Task: estimate the PET-OMat-S (machine-learned potential) result for Ba2SeS2 in C2/m, monoclinic (remark: doubtful: the cell and its end members may not have kept one structure).
Answer: energy of mixing from Ba2Se3 and Ba2S3 in the P-1 structure -35.44 meV/atom

Task: estimate the HSE06 result for Ba6Cu2AuBi3 in Immm, orthorhombic.
Answer: lowest optical phonon at the zone centre (negative if imaginary) 30.97 cm⁻¹

Task: estimate the evGW0@r2SCAN result for Sn2Pb2S2TeSe in Pm (+1.2% uniaxial strain along [100]).
Answer: calculated band gap 1.1 eV

Q: What does LDA give for YWO4 in Cmmm, orthorhombic?
A: The energy of formation is -3.0 eV per atom.

Task: estimate the PBEsol+DMFT result for Sr2MoWO6 in P-1, triclinic.
Answer: largest lasting moment of a d shell in the paramagnet 1.234 μB, largest instantaneous moment of a d shell 2.033 μB and mass enhancement of the quasiparticles 2.463

Q: What does PBEsol give for Ga2Y3N5 in R3m, rhombohedral?
A: The lowest optical phonon at the zone centre (negative if imaginary) is 27.29 cm⁻¹.

Q: What does HSE06 give for KRhTe2 in R-3m, rhombohedral?
A: The lattice constant a is 4.081 Å, the lattice constant c is 23.28 Å, the density is 5.894 g/cm³ and the mean distance to the nearest neighbour is 2.889 Å.

As measured, ZnO (P63mc) has a volume of 11.80 Å³/atom (diffraction).
Q: What does r2SCAN+D3(BJ) give for ZnO?
A: The volume is 12 Å³ per atom.

Q: What does GW (G₀W₀@r2SCAN) give for Sb2Se2Te in C2/m, monoclinic?
A: The calculated band gap is 0.6 eV.

Task: estimate the HSE06 result for TiCoRuCu in F-43m, cubic.
Answer: volume 13 Å³ per atom

Task: estimate the PBEsol result for Na2ThAs2 in P-3m1, trigonal (lattice parameters set to Na2ThP2 values) (remark: without LO-TO splitting).
Answer: top optical phonon 219 cm⁻¹

Task: estimate the HLE17 result for HfZrN2O in I4mm, tetragonal (remark: doubtful).
Answer: hole mass (harmonic mean over directions) 0.666 m_e

As measured, unstrained Ga2S3 (monoclinic, Cc) has a band gap of 3.05 eV (single crystal, 300 K, thermoreflectance).
Task: estimate the HSE06 result for monoclinic Ga2S3 (ε_biax = +2.4% in the (001) plane).
Answer: calculated band gap 2.9 eV

Task: estimate the WC result for SrAgBi in I4_1md, tetragonal (P = 4 GPa).
Answer: density of states within about 0.2 eV of the Fermi level 0.363 states/eV per atom

Task: estimate the PBEsol result for InGa2BP4 in R3m, rhombohedral (ε_biax = -0.5% in the (0001) plane) (remark: without LO-TO splitting).
Answer: top optical phonon 709 cm⁻¹

Task: estimate the HSE06 result for Cs2KMoBrF5 in I4mm, tetragonal.
Answer: net moment 0.3 μB per atom

Task: estimate the PBEsol result for Pd6Au2Zn3Cd in I4mm.
Answer: lowest optical phonon at the zone centre (negative if imaginary) 73.54 cm⁻¹

Task: estimate the PET-OMAD-S (machine-learned potential) result for MgRhCuGa in F-43m, cubic (remark: without LO-TO splitting).
Answer: top optical phonon 311 cm⁻¹

Q: What does HSE06 give for TiNbVW in F-43m, cubic (ε_biax = +1.5% in the (001) plane) (remark: without LO-TO splitting)?
A: The top optical phonon is 230 cm⁻¹.

Task: estimate the r²SCAN result for defect chalcopyrite CdAl2Te4 in I-4, tetragonal.
Answer: lowest optical phonon at the zone centre (negative if imaginary) 52.98 cm⁻¹, mean lattice thermal conductivity at 300 K 3.754 W/(m K), lattice thermal conductivity across the c axis at 300 K 3.602 W/(m K), lattice thermal conductivity along the c axis at 300 K 4.058 W/(m K) and mean lattice thermal conductivity at 300 K with a single isotope of each element 3.821 W/(m K)

Task: estimate the PBEsol result for Co2NiCu3Sn6 in R-3.
Answer: lowest optical phonon at the zone centre (negative if imaginary) 82.46 cm⁻¹

Q: What does PET-MAD-S 1.6 (machine-learned potential) give for Rb2SnF2Cl4 in C2/m, monoclinic?
A: The volume is 27 Å³ per atom.

Q: What does r2SCAN+D4 give for MgBe4S2Se3 in Imm2, orthorhombic?
A: The calculated smallest direct gap is 3.051 eV.

Task: estimate the v2-sregTM result for Ni2B in I4/mcm, tetragonal (+2% (001) biaxial strain, out-of-plane dimension fixed).
Answer: density of states within about 0.2 eV of the Fermi level 0.663 states/eV per atom